DFT results

Al3Ir2Ba2 (space group C2/m); r2SCAN meta-GGA; bulk modulus: 74 GPa
Sn2Sc6C (space group Fm-3m); r2SCAN meta-GGA; bulk modulus: 82 GPa
SnZrTe3 (space group Pnma); r2SCAN+rVV10; bulk modulus: 23 GPa
CsTb2Ag3Se5 (space group Cmcm); r2SCAN+rVV10; bulk modulus: 49 GPa
FeMg4O5 (space group P-1); r2SCAN+U; bulk modulus: 159 GPa; vs observed: Mg0.8Fe0.2O (alloy, rock-salt, Fm-3m): bulk modulus = 158 GPa (300 K, isothermal, second-order Birch-Murnaghan fit, X-ray diffraction)
La8SiTe4S3 (space group R-3m); r2SCAN+rVV10; bulk modulus: 67 GPa
valentinite (antimony trioxide); r2SCAN meta-GGA; bulk modulus: 24 GPa; vs observed: bulk modulus = 27 GPa (powder, high-pressure X-ray diffraction)
Mg5YSr4 (space group P4/mmm); r2SCAN meta-GGA; bulk modulus: 24 GPa
Mg2FeNbO6 (space group R3); r2SCAN+U; bulk modulus: 172 GPa
Mn2CoRh9 (space group P4/mmm); r2SCAN meta-GGA; bulk modulus: 226 GPa
antifluorite diiridium phosphide; r2SCAN meta-GGA; bulk modulus: 303 GPa; vs observed: bulk modulus = 306 GPa (cubic anti-fluorite (CaF2-type), 300 K, synchrotron powder XRD in diamond anvil cell)
Ag4Mg2YLa (space group R-3m); r2SCAN meta-GGA; bulk modulus: 60 GPa
Sn2Ag2Ba (space group I4/mmm); r2SCAN meta-GGA; bulk modulus: 52 GPa
Ru2NbP12 (space group C2/c); r2SCAN meta-GGA; bulk modulus: 144 GPa
SrCuGaAl (space group R3m); r2SCAN meta-GGA; bulk modulus: 56 GPa
MgZn2-type Re2Sc; r2SCAN meta-GGA; bulk modulus: 239 GPa